Simulation summary

Formula; Space group; Method; Average volume per atom [Å^3/atom]; lab value
Fe-Pt-Ni compound FePt2Ni; #25; DFT (PBEsol); 13.3; -
In-W compound InW3; #225; PET-OMat-S (machine-learned potential); 17.2; -
Hg3ZnCd8S2Se10; #1; Stillinger-Weber (force field); 26.9; -
hcp zinc metal; -; DFT (PBEsol); 14.0; volume = 15.21 Å³/atom (diffraction)